DFT results

Li2 O3 Pt1 [#12] was studied in r²SCAN, where its average volume per atom equals 9.3 Å³ per atom. Pb1 Yb1 [#123] was studied in r²SCAN, where its average volume per atom equals 28.3 Å³ per atom. When it is measured, the volume is 28.72 Å³/atom (diffraction).